When Si2CGe(11-20) [R3m] (film thickness 7.0 Å) is calculated with GGA-PBEsol, the electronic DOS in a window of about ±0.2 eV centered on the Fermi energy is 0.230 states/eV per atom. When TaWN2 [P3m1] is calculated with vdW-DF2, the electronic DOS in a window of about ±0.2 eV centered on the Fermi energy is 0.740 states/eV per atom and the average vF is 2.784 10⁵ m/s. We ran GGA-PBEsol on PtNiAl2 [P2_1] (remark: doubtful) and found that its electronic DOS in a window of about ±0.2 eV centered on the Fermi energy is 0.221 states/eV per atom. We ran r²SCAN on Hf3C2N(110) [I4/mmm] (film thickness 6.9 Å) and found that its electronic DOS in a window of about ±0.2 eV centered on the Fermi energy is 0.186 states/eV per atom. We ran MS2 on a sheet of HfSeTe [P3m1] (3 layers thick) and found that its electronic DOS in a window of about ±0.2 eV centered on the Fermi energy is 0.203 states/eV per atom. When the (0001) surface of AuAg3 [P63/mmc] (4.7 Å film) is calculated with DFT-LDA (remark: doubtful), the electronic DOS in a window of about ±0.2 eV centered on the Fermi energy is 0.271 states/eV per atom. When In2AsSb(010) [Cm] (film thickness 11.4 Å) is calculated with GGA-PBE, the electronic DOS in a window of about ±0.2 eV centered on the Fermi energy is 0.442 states/eV per atom. We ran DFT-LDA on ZrVWC2(11-20) [R3m] (film thickness 9.3 Å) and found that its electronic DOS in a window of about ±0.2 eV centered on the Fermi energy is 0.680 states/eV per atom. When the (11-20) surface of AuCu [P-6m2] (8.6 Å film) is calculated with r²SCAN, the electronic DOS in a window of about ±0.2 eV centered on the Fermi energy is 0.322 states/eV per atom. We ran GGA-PBE on CuAlH4(100) [Cmmm] (film thickness 11.8 Å) and found that its electronic DOS in a window of about ±0.2 eV centered on the Fermi energy is 0.062 states/eV per atom. We ran GGA-PBEsol on a (001) film of calcium monosilicide (t ≈ 8 Å, outermost Ca atoms replaced with Sr) and found that its electronic DOS in a window of about ±0.2 eV centered on the Fermi energy is 0.473 states/eV per atom. When the (100) surface of Ti2V2CN [C2/m] (10.2 Å film) is calculated with GGA-PBEsol, the electronic DOS in a window of about ±0.2 eV centered on the Fermi energy is 0.738 states/eV per atom, the degree of spin polarisation around EF is 5.98 % and the maximum site-projected spin moment is 0.860 Bohr magnetons. When the (001) surface of BaSi [Cmcm] (10.2 Å film) is calculated with GGA-PBE, the electronic DOS in a window of about ±0.2 eV centered on the Fermi energy is 0.745 states/eV per atom. We ran WC+SOC on 2H-silver(0001) (film thickness 9.5 Å) and found that its electronic DOS in a window of about ±0.2 eV centered on the Fermi energy is 0.308 states/eV per atom. When FeB-type titanium monosilicide is calculated with DFT-LDA, the electronic DOS in a window of about ±0.2 eV centered on the Fermi energy is 0.319 states/eV per atom. When a sheet of MoSeTe [P21/m] (1 layer) is calculated with PBE+D3(BJ), the electronic DOS in a window of about ±0.2 eV centered on the Fermi energy is 0.332 states/eV per atom. We ran GGA-PBEsol on the (110) surface of Nb [Im-3m] (18.5 Å film) and found that its electronic DOS in a window of about ±0.2 eV centered on the Fermi energy is 1.353 states/eV per atom. We ran GGA-PBEsol on D019 Ti3In(0001) (film thickness 4.7 Å) and found that its electronic DOS in a window of about ±0.2 eV centered on the Fermi energy is 2.207 states/eV per atom. We ran GGA-PBE on Ta2ReRu(110) [Fm-3m] (film thickness 9.0 Å) and found that its electronic DOS in a window of about ±0.2 eV centered on the Fermi energy is 0.696 states/eV per atom. We ran DFT-LDA on a (001) film of MgCuAl2 (about 7 Å thick, with Tl for the outermost Al) (remark: doubtful) and found that its electronic DOS in a window of about ±0.2 eV centered on the Fermi energy is 0.425 states/eV per atom. We ran r²SCAN on the (11-20) surface of PdTeSe [P3m1] (9.8 Å film) and found that its electronic DOS in a window of about ±0.2 eV centered on the Fermi energy is 0.246 states/eV per atom. When a sheet of 4Hc-tantalum diselenide [P6_3mc] (1-layer-thick film) is calculated with PBE+D3(BJ), the electronic DOS in a window of about ±0.2 eV centered on the Fermi energy is 0.806 states/eV per atom. When WGeSi(010) [Cmmm] (film thickness 12.1 Å) is calculated with r²SCAN, the electronic DOS in a window of about ±0.2 eV centered on the Fermi energy is 0.394 states/eV per atom. When TiRuO4(100) [Cmmm] (film thickness 6.5 Å) is calculated with GGA-PBEsol, the electronic DOS in a window of about ±0.2 eV centered on the Fermi energy is 0.526 states/eV per atom, the degree of spin polarisation around EF is -30.78 % and the maximum site-projected spin moment is 1.207 Bohr magnetons. We ran DFT-LDA on a (110) film of ZrS (about 8 Å thick) and found that its electronic DOS in a window of about ±0.2 eV centered on the Fermi energy is 0.571 states/eV per atom. When cobalt [Fm-3m] is calculated with DFT-LDA, the electronic DOS in a window of about ±0.2 eV centered on the Fermi energy is 1.109 states/eV per atom, the average vF is 3.824 10⁵ m/s, the degree of spin polarisation around EF is -70.91 % and the maximum site-projected spin moment is 1.601 Bohr magnetons. Measurements on Co (cubic close-packed (fcc), nanocrystalline, Fm-3m) find an ordered moment of 1.8 μB (film, 21.6 nm, for Co, 300 K, SQUID magnetometry). When the (110) surface of Zr2CN [P4/mmm] (9.2 Å film) is calculated with DFT-LDA, the electronic DOS in a window of about ±0.2 eV centered on the Fermi energy is 0.208 states/eV per atom. We ran GGA-PBE on gamma-titanium aluminide(110) (film thickness 12.0 Å) and found that its electronic DOS in a window of about ±0.2 eV centered on the Fermi energy is 0.955 states/eV per atom. When TaNbC2(11-20) [P-6m2] (film thickness 7.6 Å) is calculated with RPBE, the electronic DOS in a window of about ±0.2 eV centered on the Fermi energy is 0.369 states/eV per atom. When MgAlB4(100) [Immm] (film thickness 7.6 Å) is calculated with DFT-LDA, the electronic DOS in a window of about ±0.2 eV centered on the Fermi energy is 0.283 states/eV per atom. We ran BLYP on the (0001) surface of Ru3Ga [P63/mmc] (4.4 Å film) and found that its electronic DOS in a window of about ±0.2 eV centered on the Fermi energy is 1.285 states/eV per atom and its maximum site-projected spin moment is 0.002 Bohr magnetons. We ran GGA-PBE on MoAl5(10-10) [P6_322] (film thickness 12.7 Å) and found that its electronic DOS in a window of about ±0.2 eV centered on the Fermi energy is 0.370 states/eV per atom.